{"formula": "AgCuSnTe3", "sg": "P21/m, No. 11", "xc": "SOGGA", "volume [Å³/atom]": 24.8}
{"formula": "Mo4MnGaSe8", "sg": "F-43m, No. 216", "xc": "hybrid DFT (HSE06)", "net moment [μB/atom]": 0.29}
{"formula": "Sc2In3YN6", "sg": "P3m1", "xc": "N12", "volume [Å³/atom]": 12.2}
{"formula": "CeInOSe2", "sg": "P4/nmm, No. 129", "xc": "DFT (PBEsol)", "density [g/cm³]": 6.793, "mean distance to the nearest neighbour [Å]": 2.565, "lattice constant a [Å]": 3.951, "lattice constant c [Å]": 13.44, "mean distance from the Ce site to its 4 nearest neighbours [Å]": 2.326}
{"formula": "Na3AsS4", "sg": "I-42m, No. 121", "xc": "DFT (r2SCAN)", "density [g/cm³]": 2.116, "mean distance to the nearest neighbour [Å]": 2.396, "lattice constant a [Å]": 6.256, "lattice constant c [Å]": 10.91, "mean distance from the Na site to its 4 nearest neighbours [Å]": 2.773}
{"formula": "V5CdC2", "sg": "Immm, No. 71", "xc": "DFT (r2SCAN)", "energy of formation [eV/atom]": -0.30}
{"formula": "ZrSnPt2Se8", "sg": "P1, No. 1", "xc": "hybrid DFT (HSE06)", "remark": "doubtful: it includes the strain energy of another functional's geometry", "energy relative to the P2/m order [meV/atom]": -19.20}
{"formula": "C4H10Cl2N10Zn", "sg": "C2/c, No. 15", "case": "biaxially strained by +3.6% in the (001) plane", "xc": "r2SCAN+D3(BJ)", "energy relative to the unstrained cell [meV/atom]": 1.881, "mean in-plane stress, positive in tension [GPa]": 0.638}
{"formula": "Au2Ge3", "sg": "P63/mmc, No. 194", "xc": "PET-OMAD-S (machine-learned potential)", "shear modulus (Hill average) [GPa]": 10.21, "Young's modulus (Hill average) [GPa]": 29.59, "elastic constant C11 [GPa]": 114.9, "elastic constant C12 [GPa]": 90.47, "elastic constant C13 [GPa]": 79.65, "elastic constant C33 [GPa]": 136.3}
{"formula": "HfV2Se6", "sg": "C2/m, No. 12", "case": "in the HfPt2Se6 lattice", "xc": "hybrid DFT (HSE06)", "largest spin moment on one atom [μB]": 1.467}
{"formula": "Ta3Mo5", "sg": "Imm2, No. 44", "case": "at 8 gigapascals", "xc": "r2SCAN+rVV10", "density of states within about 0.2 eV of the Fermi level [states/eV per atom]": 0.454}
{"formula": "Sr3Rh7Cu2", "sg": "R-3m, No. 166", "xc": "optB88-vdW", "remark": "doubtful: it includes the strain energy of another functional's geometry", "energy of formation [eV/atom]": -0.17}
{"formula": "FePt3", "sg": "I4/mmm, No. 139", "case": "biaxially strained by +1.5% in the (001) plane", "experimental value": "FePt3 (chemically disordered, Fm-3m): magnetic anisotropy constant 0.006 MJ/m³ (film, uniaxial Ku, disordered by ion irradiation)", "xc": "DFT (PBEsol)", "remark": "doubtful", "magnetocrystalline anisotropy (positive for an easy axis) [meV/atom]": -0.232, "magnetocrystalline anisotropy per volume (positive for an easy axis) [MJ/m³]": -2.567}
{"formula": "SrMoS4", "sg": "I41/amd", "xc": "GLLB-SC", "hole mass (harmonic mean over directions) [m_e]": 2.361}
{"formula": "Ag15P4S16Cl3", "sg": "I-43d", "experimental value": "volume 21.49 Å³/atom (diffraction)", "xc": "r2SCAN+D3(BJ)", "volume [Å³/atom]": 21.4}
{"formula": "SrHfP2O8", "sg": "P-3m1", "xc": "hybrid DFT (HSE06)", "energy of formation [eV/atom]": -3.04}
{"formula": "Ba3Sc2ZrO9", "sg": "P-3m1, No. 164", "xc": "TM", "density of states within about 0.4 eV of the Fermi level [states/eV per atom]": 0.805}
{"formula": "quaternary Heusler MnFeCoGa", "case": "(001) biaxial strain, ε_∥ = +1.5%, ε_⊥ = 0", "xc": "MACE-MPA-0 (machine-learned potential)", "energy relative to the unstrained cell [meV/atom]": 5.698, "mean in-plane stress, positive in tension [GPa]": 4.898}
{"formula": "Ta2WCo5Ni4", "sg": "Pmm2, No. 25", "xc": "vdW-DF-C09", "density of states within about 0.4 eV of the Fermi level [states/eV per atom]": 0.632}
{"formula": "Ru6Cu2IrCo6", "sg": "Cm", "case": "+1.6% uniaxial strain along [001], other dimensions held", "xc": "hybrid DFT (HSE06)", "remark": "not the ground state", "calculated band gap [eV]": 0.00}
{"formula": "33R-SiC", "sg": "R3m", "case": "at 12 GPa", "experimental value": "SiC (α, hexagonal, P63mc) at ambient pressure: hole mass 1 m_e", "xc": "GFN1-xTB (tight binding)", "hole mass (harmonic mean over directions) [m_e]": 0.946}
{"formula": "Ca3Mn2N4", "sg": "C2/m, No. 12", "case": "ISPIN = 1", "xc": "SOGGA", "remark": "doubtful: it includes the strain energy of another functional's geometry", "energy relative to the ferromagnetic start [meV per Mn atom]": 1.15}
{"formula": "MoPtSi", "sg": "Cmmm, No. 65", "xc": "PBEsol+DMFT", "largest lasting moment of a d shell in the paramagnet [μB]": 0.143, "largest instantaneous moment of a d shell [μB]": 1.752, "mass enhancement of the quasiparticles": 1.084}
{"formula": "NbSn2S5Se", "sg": "P3m1, No. 156", "xc": "rev-vdW-DF2", "volume [Å³/atom]": 22.1}